TiMo3N4 (P2/m) / SCAN / average volume per atom: 9.8 Å^3/atom
MgCd2Se3 (P3m1), P3m1 order with 17% unlike pairs / SevenNet-l3i5 (machine-learned potential) / average volume per atom: 29.0 Å^3/atom
Mg6As3Bi (R-3m), -0.75% biaxial strain in the (0001) plane / PBEsol / average volume per atom: 24.7 Å^3/atom
AuCoAs (P-62m), at 5 GPa / SevenNet-0 (machine-learned potential) / average volume per atom: 15.0 Å^3/atom
MnFeCo3Ni3 (R-3m), +0.8% biaxial strain in the (0001) plane / MEAM (force field) / average volume per atom: 11.3 Å^3/atom
BaAl4 (I4/mmm), at 2 GPa / PBEsol / average volume per atom: 22.3 Å^3/atom
Sr2ZrSnO6 (P4/m), +1% biaxial strain in the (110) plane / rigid-ion Morse (force field) / average volume per atom: 14.0 Å^3/atom
Mg2ScV (Pmmm), spins alternating (100) planes / PBE / average volume per atom: 20.6 Å^3/atom
CdHgTe2 (R3m) / PBEsol / average volume per atom: 34.2 Å^3/atom
tetragonal SrTiO3 (I4/mcm) / WC / average volume per atom: 11.8 Å^3/atom [lab value: volume = 11.84 Å³/atom (diffraction)]
GeSn5 (P3m1), -4.5% uniaxial strain along [0001] / PET-OMAD-S (machine-learned potential) / average volume per atom: 32.1 Å^3/atom
cubic double perovskite Sr2ZnMoO6, -3% biaxial strain in the (110) plane / PET-MAD-S 1.6 (machine-learned potential) / average volume per atom: 12.0 Å^3/atom [lab value: unstrained Sr2ZnMoO6 (I4/m): volume = 12.46 Å³/atom (diffraction)]
A15 Mo3Ga (Pm-3n), at 4.5 GPa / PBEsol / average volume per atom: 14.6 Å^3/atom [lab value: Mo3Ga (Pm-3n) at ambient pressure: volume = 15.06 Å³/atom (65 K, diffraction)]
gamma-LiAlO2, +1.6% biaxial strain in the (001) plane / PBE / average volume per atom: 11.1 Å^3/atom [lab value: unstrained LiAlO2 (P41212): volume = 10.52 Å³/atom (diffraction)]
Ga3AlAs4 (Pmm2), +1% biaxial strain in the (100) plane / PBEsol / average volume per atom: 23.1 Å^3/atom
NbFeCo3Cu3 (P-4m2) / PBEsol / average volume per atom: 11.5 Å^3/atom